When zinc-blende SiGe [F-43m] is calculated with r2SCAN meta-GGA, the longitudinal speed of sound in a polycrystal is 6.580 km/s, the transverse speed of sound in a polycrystal is 4.020 km/s and the elastic Debye temperature is 475.6 K.
We ran DFT (PBE) on a 2D slab of SnHgSeTe (ε_biax = +2.25% in plane) (remark: doubtful) and found that its ionization potential is 4.9 eV.
When platinum silicide [P63/mmc] is calculated with PET-OMAD-S (machine-learned potential), the energy relative to the Pnma structure is 121.1 meV/atom.
We ran revPBE+D3(BJ)-ATM on ScInN2 [P3m1] ((0001)-plane biaxial strain: -1%) and found that its theoretical smallest direct gap is 1.534 eV.
As measured, unstrained PtSn4 (Ccce) has a volume of 23.39 Å³/atom (diffraction). We ran AM05 on PtSn4 [Ccce] ((001)-plane biaxial strain: -1.5%) and found that its volume is 23 Å³/atom.
We ran revPBE+D3(BJ) on Al2PAs [R3m] (remark: without LO-TO splitting) and found that its highest zone-center phonon is 440 cm-1.
We ran DFT-LDA on HfZr2Se6 [P-3m1] (remark: doubtful) and found that its density of states within about 0.2 eV of the Fermi level is 0.275 states/eV per atom.
When Pt6InP [P4/mmm] is calculated with TPSS (remark: doubtful: it includes the strain energy of another functional's geometry), the formation energy is -0.1 eV/atom.
We ran DFT (PBEsol) on Mg4As2S [P4/mmm] and found that its density of states within about 0.2 eV of the Fermi level is 0.406 states/eV per atom.
When WTa3O8 [Cmmm] (+3% biaxial strain in the (001) plane) is calculated with PET-OMat-S (machine-learned potential), the energy relative to the unstrained cell is 25.41 meV/atom and the mean in-plane stress, positive in tension is 11.15 GPa.
Experimentally, CaTe (Fm-3m) has an optical gap of 4.1 eV. When rock-salt calcium telluride is calculated with GW (G₀W₀@PBE), the theoretical band gap is 2.8 eV.
When InGa2AlP4 [Pm] ((010)-plane biaxial strain: +1%) is calculated with HSE06@PBE, the theoretical smallest direct gap is 1.719 eV.
When ZrTiSi2 [Pmmm] (at 2 GPa) is calculated with DFT (PBEsol), the volume is 16 Å³/atom.
When beta-TaNO [P21/c] is calculated with DFT (PBE), the electron effective mass is 0.81 m_e.
When SrSnO2 [P21/m] is calculated with rev-vdW-DF2, the hole mass (harmonic mean over directions) is 3.147 m_e.
When GaScAl2O6 [R3] ((0001)-plane biaxial strain: -2.25%) is calculated with DFT (PBEsol), the energy relative to the unstrained cell is 15.47 meV/atom and the mean in-plane stress, positive in tension is -11.35 GPa.
We ran PET-MAD-S 1.6 (machine-learned potential) on In4NPAs2 [Cm] (+2% biaxial strain in the (001) plane, other dimensions held) and found that its energy relative to the unstrained cell is 9.229 meV/atom and its mean in-plane stress, positive in tension is 2.949 GPa.
We ran GFN1-xTB (tight binding) on Al4PAs2Sb [Pm] ((010)-plane biaxial strain: -2.25%) (remark: without LO-TO splitting) and found that its highest zone-center phonon is 443 cm-1.
When Hg2STe [P-4m2] is calculated with r2SCAN+rVV10, the theoretical band gap is 0.0 eV.
When NaLiGa2Se4 [C2221] is calculated with r2SCAN meta-GGA, the electron effective mass is 0.29 m_e.
We ran DFT (PBE) on NbSF2 [P4/mmm] (remark: doubtful: it includes the strain energy of another functional's geometry) and found that its formation energy is -2.1 eV/atom.
We ran DFT (PBE) on InGa2AlO6 [R3] ((0001)-plane biaxial strain: +2%) and found that its volume is 11 Å³/atom.
Measurements on Pt (Fm-3m) find a shear modulus of 61 GPa (fcc), a Young's modulus of 173 GPa (293 K, 99.9% Pt), a C11 of 346.7 GPa (single crystal, 300 K) and a C12 of 251 GPa (cubic, single crystal, 298 K). We ran DFT (PBEsol) on fcc platinum and found that its density of states within about 0.2 eV of the Fermi level is 1.793 states/eV per atom, its mean Fermi velocity is 4.345 10⁵ m/s, its shear modulus (Hill average) is 65.61 GPa, its Young's modulus (Hill average) is 183.1 GPa, its elastic constant C11 is 358.5 GPa and its elastic constant C12 is 256.5 GPa.
We ran r2SCAN meta-GGA on InPbSi [P63/mmc] and found that its lattice constant a is 5.182 Å, its lattice constant c is 6.357 Å, its density is 7.865 g/cm³, its mean distance to the nearest neighbour is 3.054 Å, its shortest distance from Pb to its first shell of neighbours is 2.992 Å and its longest distance from Pb to its first shell of neighbours is 3.388 Å.
When HfTi4N5 [R-3m] ((0001)-plane biaxial strain: -2%) is calculated with GFN1-xTB (tight binding), the energy relative to the unstrained cell is 9.315 meV/atom and the mean in-plane stress, positive in tension is -9.225 GPa.
We ran MEAM (force field) on MnFe2Co3 [Cmmm] and found that its volume is 12 Å³/atom.
We ran DFT-LDA on CsKCl2 [R-3m] (P = 6 GPa) and found that its theoretical smallest direct gap is 4.881 eV.
We ran BLYP on MgCu3O4 [P3m1] and found that its volume is 12 Å³/atom.
We ran DFT (PBEsol) on InScO3 [C2/m] (P = 2.5 GPa) and found that its volume is 12 Å³/atom.
We ran PBE0 on Sc2LaAlO6 [R3] and found that its theoretical smallest direct gap is 6.670 eV.
When NbSSe [P-6m2] (-1.5% [0001] uniaxial strain) is calculated with DFT-LDA, the energy relative to the unstrained cell is 1.020 meV/atom and the uniaxial stress, positive in tension is -1.198 GPa.
When AuAgIn [F-43m] is calculated with RPBE, the density of states within about 0.2 eV of the Fermi level is 0.427 states/eV per atom.